DFT results

## antifluorite Li2Te (Fm-3m, #225)
PET-OMAD-S+D3(BJ) (machine-learned potential) results
Voigt–Reuss–Hill shear modulus: 17.48 GPa
isotropic Young's modulus in the Voigt–Reuss–Hill (VRH) scheme: 44.81 GPa
elastic stiffness constant C11: 51.68 GPa
elastic stiffness constant C12: 25.45 GPa
elastic stiffness constant C44: 21.19 GPa
Poisson's ratio (Voigt–Reuss–Hill average): 0.282

## Ta2N2PCl (Pc, #7)
PET-MAD-S 1.6 (machine-learned potential) results
Voigt–Reuss–Hill shear modulus: 61.94 GPa
isotropic Young's modulus in the Voigt–Reuss–Hill (VRH) scheme: 163.4 GPa

## ReK2I6 (Fm-3m, #225)
PBE results
remark: not the ground state
Voigt–Reuss–Hill shear modulus: 3.82 GPa
isotropic Young's modulus in the Voigt–Reuss–Hill (VRH) scheme: 10.06 GPa
elastic stiffness constant C11: 12.87 GPa
elastic stiffness constant C12: 7.45 GPa
elastic stiffness constant C44: 4.80 GPa
Poisson's ratio (Voigt–Reuss–Hill average): 0.319

## ordered Zr0.4Ti0.6N (Immm, #71)
PET-OMat-S (machine-learned potential) results
Voigt–Reuss–Hill shear modulus: 140.2 GPa
isotropic Young's modulus in the Voigt–Reuss–Hill (VRH) scheme: 355.1 GPa
Poisson's ratio (Voigt–Reuss–Hill average): 0.267
polycrystalline longitudinal sound velocity: 8.461 km s⁻¹
aggregate shear-wave velocity VS: 4.773 km s⁻¹
Debye temperature from elastic constants: 717.6 K

## In3P2As (I-4m2)
vdW-DF2 results
remark: doubtful
Voigt–Reuss–Hill shear modulus: 23.88 GPa
isotropic Young's modulus in the Voigt–Reuss–Hill (VRH) scheme: 60.18 GPa
elastic stiffness constant C11: 78.27 GPa
elastic stiffness constant C12: 16.44 GPa
elastic stiffness constant C13: 30.88 GPa
elastic stiffness constant C33: 63.42 GPa

## ordered Sn0.125Ge0.875 (P-43m, #215), using the SnSi7 cell parameters
PBE results
Voigt–Reuss–Hill shear modulus: 42.82 GPa
isotropic Young's modulus in the Voigt–Reuss–Hill (VRH) scheme: 112.5 GPa
elastic stiffness constant C11: 141.6 GPa
elastic stiffness constant C12: 79.93 GPa
elastic stiffness constant C44: 53.33 GPa
Poisson's ratio (Voigt–Reuss–Hill average): 0.314

## FeMnIn2O6 (P-6m2, #187)
CHGNet 0.3.0 (machine-learned potential) results
Voigt–Reuss–Hill shear modulus: 49.35 GPa
isotropic Young's modulus in the Voigt–Reuss–Hill (VRH) scheme: 132.2 GPa
elastic stiffness constant C11: 201.2 GPa
elastic stiffness constant C12: 122.9 GPa
elastic stiffness constant C13: 99.49 GPa
elastic stiffness constant C33: 196.3 GPa

## BAlN2 (P-4m2, #115)
PBEsol results
Voigt–Reuss–Hill shear modulus: 178.4 GPa
isotropic Young's modulus in the Voigt–Reuss–Hill (VRH) scheme: 438.2 GPa
elastic stiffness constant C11: 565.1 GPa
elastic stiffness constant C12: 42.66 GPa
elastic stiffness constant C13: 173.2 GPa

## Pb3C2Ge (P3m1, #156)
PET-OMat-S (machine-learned potential) results
Voigt–Reuss–Hill shear modulus: 18.73 GPa
isotropic Young's modulus in the Voigt–Reuss–Hill (VRH) scheme: 50.27 GPa
elastic stiffness constant C11: 78.10 GPa
elastic stiffness constant C12: 31.19 GPa
elastic stiffness constant C13: 46.29 GPa
elastic stiffness constant C33: 77.24 GPa

## In2CS (P3m1)
MACE-MPA-0 (machine-learned potential) results
Voigt–Reuss–Hill shear modulus: 18.24 GPa
isotropic Young's modulus in the Voigt–Reuss–Hill (VRH) scheme: 47.74 GPa
elastic stiffness constant C11: 86.38 GPa
elastic stiffness constant C12: 34.39 GPa
elastic stiffness constant C13: 15.23 GPa
elastic stiffness constant C33: 75.57 GPa

## TiSiO4 (Cmmm, #65)
MACE-MPA-0 (machine-learned potential) results
Voigt–Reuss–Hill shear modulus: 153.7 GPa
isotropic Young's modulus in the Voigt–Reuss–Hill (VRH) scheme: 382.3 GPa

## ordered AlP0.5As0.5 (Cm, #8)
GFN1-xTB (tight binding) results
Voigt–Reuss–Hill shear modulus: 33.65 GPa
isotropic Young's modulus in the Voigt–Reuss–Hill (VRH) scheme: 86.78 GPa
Poisson's ratio (Voigt–Reuss–Hill average): 0.289
Vickers hardness (empirical model): 5.082 GPa
polycrystalline longitudinal sound velocity: 6.058 km s⁻¹
aggregate shear-wave velocity VS: 3.298 km s⁻¹

## ZrSSe (P3m1, #156)
LDA results
Voigt–Reuss–Hill shear modulus: 28.24 GPa
isotropic Young's modulus in the Voigt–Reuss–Hill (VRH) scheme: 68.78 GPa
elastic stiffness constant C11: 135.3 GPa
elastic stiffness constant C12: 28.15 GPa
elastic stiffness constant C13: 10.10 GPa

## ZnCdMg2O4 (C2/m, #12)
MACE-MPA-0 (machine-learned potential) results
Voigt–Reuss–Hill shear modulus: 68.81 GPa
isotropic Young's modulus in the Voigt–Reuss–Hill (VRH) scheme: 178.4 GPa
highest phonon frequency at q = 0 for the cell used in the calculation: 581.2 cm-1
ΔE vs. P4/mmm order: -30.08 meV atom⁻¹

## AlIn2GaAs2Bi2 (Pmm2, #25)
PBEsol results
Voigt–Reuss–Hill shear modulus: 22.05 GPa
isotropic Young's modulus in the Voigt–Reuss–Hill (VRH) scheme: 57.41 GPa
Poisson's ratio (Voigt–Reuss–Hill average): 0.302
polycrystalline longitudinal sound velocity: 3.531 km s⁻¹
aggregate shear-wave velocity VS: 1.882 km s⁻¹
Debye temperature from elastic constants: 201.9 K

## PbSiC2 (I-42d, #122), using the SnSiC2 cell parameters
PBE results
Voigt–Reuss–Hill shear modulus: 116.5 GPa
isotropic Young's modulus in the Voigt–Reuss–Hill (VRH) scheme: 290.4 GPa
elastic stiffness constant C11: 293.4 GPa
elastic stiffness constant C12: 136.4 GPa
elastic stiffness constant C13: 140.8 GPa

## ordered Sn0.2Ge0.2Si0.6 (Cm, #8)
PET-OMat-S (machine-learned potential) results
Voigt–Reuss–Hill shear modulus: 43.75 GPa
isotropic Young's modulus in the Voigt–Reuss–Hill (VRH) scheme: 107.5 GPa

## MgZn2O3 (P3m1)
PBE results
Voigt–Reuss–Hill shear modulus: 42.87 GPa
isotropic Young's modulus in the Voigt–Reuss–Hill (VRH) scheme: 115.3 GPa
elastic stiffness constant C11: 201.5 GPa
elastic stiffness constant C12: 94.51 GPa
elastic stiffness constant C13: 76.80 GPa

## BiTaK2O6 (P4/mmm, #123)
MACE-MPA-0 (machine-learned potential) results
Voigt–Reuss–Hill shear modulus: 80.12 GPa
isotropic Young's modulus in the Voigt–Reuss–Hill (VRH) scheme: 193.7 GPa
Poisson's ratio (Voigt–Reuss–Hill average): 0.209
polycrystalline longitudinal sound velocity: 5.761 km s⁻¹
aggregate shear-wave velocity VS: 3.495 km s⁻¹
Debye temperature from elastic constants: 473.9 K

## Cd3Ba3SiGe2 (R32, #155)
SevenNet-0 (machine-learned potential) results
Voigt–Reuss–Hill shear modulus: 14.89 GPa
isotropic Young's modulus in the Voigt–Reuss–Hill (VRH) scheme: 39.89 GPa
elastic stiffness constant C11: 67.05 GPa
elastic stiffness constant C12: 36.12 GPa
elastic stiffness constant C13: 25.17 GPa
elastic stiffness constant C33: 66.40 GPa

## wurtzite ZnSe (P63mc)
PBEsol results
Voigt–Reuss–Hill shear modulus: 28.17 GPa
isotropic Young's modulus in the Voigt–Reuss–Hill (VRH) scheme: 73.88 GPa
elastic stiffness constant C11: 105.1 GPa
elastic stiffness constant C12: 50.03 GPa
elastic stiffness constant C13: 38.19 GPa
observed: ZnSe (F-43m): shear modulus 29.1 GPa, Young's modulus 70 GPa (CVD material)

## AuIn2Sb3 (Cm, #8), Cm configuration
PET-OMat-S (machine-learned potential) results
Voigt–Reuss–Hill shear modulus: 5.25 GPa
isotropic Young's modulus in the Voigt–Reuss–Hill (VRH) scheme: 15.11 GPa
highest phonon frequency at q = 0 for the cell used in the calculation: 161.9 cm-1
ΔE vs. Imm2 order: -6.927 meV atom⁻¹
Poisson's ratio (Voigt–Reuss–Hill average): 0.439
polycrystalline longitudinal sound velocity: 2.743 km s⁻¹

## AlGaAsSb (Pmm2, #25)
PET-OMat-S (machine-learned potential) results
Voigt–Reuss–Hill shear modulus: 32.91 GPa
isotropic Young's modulus in the Voigt–Reuss–Hill (VRH) scheme: 81.87 GPa
Poisson's ratio (Voigt–Reuss–Hill average): 0.244
Vickers hardness (empirical model): 4.969 GPa
polycrystalline longitudinal sound velocity: 4.625 km s⁻¹
aggregate shear-wave velocity VS: 2.692 km s⁻¹

## MgGeN2 (P3m1, #156)
RPBE results
remark: doubtful
Voigt–Reuss–Hill shear modulus: 60.70 GPa
isotropic Young's modulus in the Voigt–Reuss–Hill (VRH) scheme: 154.0 GPa
elastic stiffness constant C11: 196.9 GPa
elastic stiffness constant C12: 81.62 GPa
elastic stiffness constant C13: 49.41 GPa
elastic stiffness constant C33: 242.9 GPa

## wurtzite ZnS (P63mc, #186)
MACE-MPA-0 (machine-learned potential) results
Voigt–Reuss–Hill shear modulus: 30.84 GPa
isotropic Young's modulus in the Voigt–Reuss–Hill (VRH) scheme: 80.43 GPa
elastic stiffness constant C11: 113.4 GPa
elastic stiffness constant C12: 54.41 GPa
elastic stiffness constant C13: 37.48 GPa
elastic stiffness constant C33: 129.9 GPa
observed: shear modulus 33.3 GPa (single crystal), Young's modulus 87.3 GPa (single crystal), C11 122 GPa (single crystal, ultrasonic), C12 59 GPa (single crystal, ultrasonic), C13 50.9 GPa, C33 138 GPa (single crystal, ultrasonic)

## Sb2Te3 (R-3m, #166)
PET-OMat-S+D3(BJ) (machine-learned potential) results
Voigt–Reuss–Hill shear modulus: 15.22 GPa
isotropic Young's modulus in the Voigt–Reuss–Hill (VRH) scheme: 38.05 GPa
elastic stiffness constant C11: 54.83 GPa
elastic stiffness constant C12: 12.39 GPa
elastic stiffness constant C13: 19.81 GPa
elastic stiffness constant C33: 26.09 GPa
observed: shear modulus 18 GPa (polycrystal, 300 K, resonant ultrasound), Young's modulus 45 GPa (polycrystal, 300 K, resonant ultrasound)

## alpha-quartz SiO2
PBE results
Voigt–Reuss–Hill shear modulus: 42.20 GPa
isotropic Young's modulus in the Voigt–Reuss–Hill (VRH) scheme: 87.38 GPa
elastic stiffness constant C11: 81.94 GPa
elastic stiffness constant C12: -1.20 GPa
elastic stiffness constant C13: 8.32 GPa
observed: shear modulus 44.3 GPa (295 K, Voigt-Reuss-Hill average of measured elastic constants), Young's modulus 76 GPa (quartz, single crystal, whisker, along whisker axis), C11 86.8 GPa (α-quartz, single crystal, 293 K, ultrasonic), C12 6.87 GPa (quartz, single crystal), C13 11.9 GPa (experiment quoted from Kushibiki et al.)

## BiBaLi (P-6m2, #187)
MACE-MPA-0 (machine-learned potential) results
Voigt–Reuss–Hill shear modulus: 13.07 GPa
isotropic Young's modulus in the Voigt–Reuss–Hill (VRH) scheme: 33.16 GPa
elastic stiffness constant C11: 50.22 GPa
elastic stiffness constant C12: 12.05 GPa
elastic stiffness constant C13: 13.19 GPa
elastic stiffness constant C33: 38.89 GPa

## rock salt LaAs (Fm-3m, #225)
MACE-MPA-0 (machine-learned potential) results
Voigt–Reuss–Hill shear modulus: 42.79 GPa
isotropic Young's modulus in the Voigt–Reuss–Hill (VRH) scheme: 104.4 GPa
elastic stiffness constant C11: 145.5 GPa
elastic stiffness constant C12: 20.31 GPa
elastic stiffness constant C44: 33.03 GPa
Poisson's ratio (Voigt–Reuss–Hill average): 0.220

## Ge3Sn (P-4m2)
PBEsol results
remark: doubtful: the k-mesh, or the interpolation on it, may be too coarse
Voigt–Reuss–Hill shear modulus: 29.83 GPa
isotropic Young's modulus in the Voigt–Reuss–Hill (VRH) scheme: 76.47 GPa
elastic stiffness constant C11: 93.78 GPa
elastic stiffness constant C12: 38.97 GPa
elastic stiffness constant C13: 42.99 GPa
elastic stiffness constant C33: 88.00 GPa

## Cr2ZnO4 (I41/amd, #141)
rigid-ion Morse (force field) results
remark: doubtful
Voigt–Reuss–Hill shear modulus: 78.74 GPa
isotropic Young's modulus in the Voigt–Reuss–Hill (VRH) scheme: 208.4 GPa
Poisson's ratio (Voigt–Reuss–Hill average): 0.324
polycrystalline longitudinal sound velocity: 7.546 km s⁻¹
aggregate shear-wave velocity VS: 3.854 km s⁻¹
Debye temperature from elastic constants: 588.1 K

## Mo3ZrNb2N6 (P3m1)
PET-OMat-S (machine-learned potential) results
Voigt–Reuss–Hill shear modulus: 65.11 GPa
isotropic Young's modulus in the Voigt–Reuss–Hill (VRH) scheme: 180.5 GPa
elastic stiffness constant C11: 366.3 GPa
elastic stiffness constant C12: 287.6 GPa
elastic stiffness constant C13: 175.5 GPa
elastic stiffness constant C33: 376.8 GPa